[PBE] Sn₄Cu₃Au (space group P2/m), at 1.5 GPa: lattice constant a = 5.190 Å, lattice constant b = 4.238 Å, lattice constant c = 7.317 Å, density = 8.897 g/cm³, mean distance to the nearest neighbour = 2.647 Å, shortest distance from Sn to its first shell of neighbours = 2.669 Å
[PBEsol] Nb₃W₂ (space group Fmmm), (001)-plane biaxial strain: -1%: lattice constant a = 3.172 Å, lattice constant b = 4.485 Å, lattice constant c = 23.21 Å, density = 13.00 g/cm³, mean distance to the nearest neighbour = 2.728 Å, shortest distance from W to its first shell of neighbours = 2.701 Å
[PBEsol] InAl3P2As2 (space group Pmm2), -1.5% biaxial strain in the (010) plane: lattice constant a = 3.946 Å, lattice constant b = 4.062 Å, lattice constant c = 11.17 Å, density = 3.780 g/cm³, mean distance to the nearest neighbour = 2.408 Å, shortest distance from Al to its first shell of neighbours = 2.363 Å
[rev-vdW-DF2] BN (space group Fmm2), (010)-plane biaxial strain: +0.75%: lattice constant a = 2.531 Å, lattice constant b = 6.562 Å, lattice constant c = 4.377 Å, density = 2.267 g/cm³, mean distance to the nearest neighbour = 1.460 Å, shortest distance from N to its first shell of neighbours = 1.460 Å [measured: unstrained BN (cubic, zincblende, F-43m): density 3.48 g/cm³ (theoretical density)]
[r2SCAN] ZnMgO₂ (space group Pmc2₁), ε_[100] = +2%, uniaxial: lattice constant a = 3.330 Å, lattice constant b = 5.568 Å, lattice constant c = 5.117 Å, density = 4.260 g/cm³, mean distance to the nearest neighbour = 1.970 Å, shortest distance from Mg to its first shell of neighbours = 1.966 Å
[PBEsol] MoTiGeSi₃ (space group C2), (001)-plane biaxial strain: -1.5%: lattice constant a = 4.638 Å, lattice constant b = 8.165 Å, lattice constant c = 4.898 Å, density = 6.105 g/cm³, mean distance to the nearest neighbour = 2.528 Å, shortest distance from Ge to its first shell of neighbours = 2.520 Å
[r2SCAN] MoZrSi₄ (space group P2): lattice constant a = 4.817 Å, lattice constant b = 6.624 Å, lattice constant c = 8.380 Å, density = 5.581 g/cm³, mean distance to the nearest neighbour = 2.565 Å, β of the conventional cell = 90.82 °
[PBE] TiLaO₃ (space group P-3m1), at 2.5 GPa: lattice constant a = 3.682 Å, lattice constant c = 11.17 Å, density = 5.944 g/cm³, mean distance to the nearest neighbour = 2.172 Å, shortest distance from Ti to its first shell of neighbours = 1.943 Å, longest distance from Ti to its first shell of neighbours = 2.157 Å
[PBE] HfTaNb2N4 (space group C2/m), +2% uniaxial strain along [100]: lattice constant a = 10.61 Å, lattice constant b = 3.122 Å, lattice constant c = 5.451 Å, density = 11.21 g/cm³, mean distance to the nearest neighbour = 2.193 Å, shortest distance from N to its first shell of neighbours = 2.165 Å
[PBE+D3(BJ)] W3MoS8 (space group Pmm2), +0.8% biaxial strain in the (010) plane: lattice constant a = 3.179 Å, lattice constant b = 12.10 Å, lattice constant c = 5.505 Å, density = 7.090 g/cm³, mean distance to the nearest neighbour = 2.410 Å, shortest distance from W to its first shell of neighbours = 2.404 Å
[PBEsol] NbTa₂C₃ (space group Immm): lattice constant a = 3.143 Å, lattice constant b = 4.445 Å, lattice constant c = 9.431 Å, density = 12.37 g/cm³, mean distance to the nearest neighbour = 2.217 Å, shortest distance from Ta to its first shell of neighbours = 2.214 Å
[r2SCAN] Hf₃CN₂ (space group C2/m), C2/m ordered phase, 50% dissimilar pairs: lattice constant a = 16.72 Å, lattice constant b = 3.220 Å, lattice constant c = 5.581 Å, density = 13.49 g/cm³, mean distance to the nearest neighbour = 2.259 Å, β of the conventional cell = 109.5 °
[rev-vdW-DF2] SnZnSe2 (space group R3m): lattice constant a = 3.992 Å, density = 5.135 g/cm³, mean distance to the nearest neighbour = 2.562 Å
[PBE] Mo₇WN₈ (space group P2/m), (100)-plane biaxial strain: +1%: lattice constant a = 4.922 Å, lattice constant b = 2.886 Å, lattice constant c = 11.53 Å, density = 9.816 g/cm³, mean distance to the nearest neighbour = 2.185 Å, shortest distance from Mo to its first shell of neighbours = 2.179 Å
[PBE] Ca2Co3As4 (space group I4/mmm): lattice constant a = 3.985 Å, lattice constant c = 39.54 Å
[PBE] Fe₆LiGe₃Si (space group R3m), ε_[0001] = -3.6%, uniaxial: lattice constant a = 5.032 Å, lattice constant c = 18.65 Å, density = 7.164 g/cm³, mean distance to the nearest neighbour = 2.394 Å, shortest distance from Li to its first shell of neighbours = 2.361 Å, longest distance from Li to its first shell of neighbours = 2.363 Å
[r2SCAN] CrB-type AlHf (space group Cmcm): lattice constant a = 3.237 Å, lattice constant b = 10.82 Å, lattice constant c = 4.272 Å, density = 9.120 g/cm³, mean distance to the nearest neighbour = 2.741 Å, shortest distance from Hf to its first shell of neighbours = 2.862 Å [measured: a = 3.253, b = 10.831, c = 4.282 Å (quoted from Edshammar, on the paper's own axes), density 8.97 g/cm³ (Bf type, powder, directly measured density)]
[PBEsol] Fe5Co2Pd2Ni (space group Amm2), +1% uniaxial strain along [100]: lattice constant a = 2.714 Å, lattice constant b = 4.127 Å, lattice constant c = 21.34 Å, density = 9.290 g/cm³, mean distance to the nearest neighbour = 2.428 Å, shortest distance from Co to its first shell of neighbours = 2.331 Å
[PBEsol] Nb₂TaK₃O₉ (space group Cmmm), (001)-plane biaxial strain: +1.6%: lattice constant a = 5.729 Å, lattice constant b = 17.19 Å, lattice constant c = 3.965 Å, density = 5.341 g/cm³, mean distance to the nearest neighbour = 2.170 Å, shortest distance from Nb to its first shell of neighbours = 1.983 Å
[rev-vdW-DF2] CuInO (space group Pma2): lattice constant a = 6.489 Å, lattice constant b = 3.773 Å, lattice constant c = 8.641 Å, density = 6.104 g/cm³, mean distance to the nearest neighbour = 1.974 Å
[r2SCAN] Sb₂Ge₃O₉, 2D form, +1% in-plane uniaxial strain perpendicular to the shortest lattice vector: lattice constant a = 7.305 Å, lattice constant b = 7.261 Å, mean distance to the nearest neighbour = 1.775 Å, height between the outermost atoms = 4.798 Å, shortest distance from O to its first shell of neighbours = 1.744 Å, longest distance from O to its first shell of neighbours = 1.947 Å
[PBE+U] Pb₂Ni₉Gd (space group P4/mbm): lattice constant a = 8.286 Å, lattice constant c = 4.974 Å
[PBEsol] SrBa₃Si₈ (space group Cmmm), (001)-plane biaxial strain: -0.8%: lattice constant a = 8.261 Å, lattice constant b = 9.735 Å, lattice constant c = 7.066 Å, density = 4.233 g/cm³, mean distance to the nearest neighbour = 2.702 Å, shortest distance from Sr to its first shell of neighbours = 3.348 Å
[PBE+D3(BJ)] MgSnO2 (space group P4mm), at 4 GPa: lattice constant a = 3.904 Å, lattice constant c = 12.06 Å, density = 4.741 g/cm³, mean distance to the nearest neighbour = 2.086 Å, shortest distance from Sn to its first shell of neighbours = 2.233 Å, longest distance from Sn to its first shell of neighbours = 2.262 Å